crystal  symmetry  case  expt.  theory  computed band gap [eV]
NiSi  Pmmn  (100) surface, 13.3 Å film  bulk NiSi (Pnma): band gap = 0 eV (a metal, no gap)  optB88-vdW  0.0
ordered Hf0.5Zr0.5O2  #14  (001) facet, 8.0-Å-thick slab  -  PBE  3.3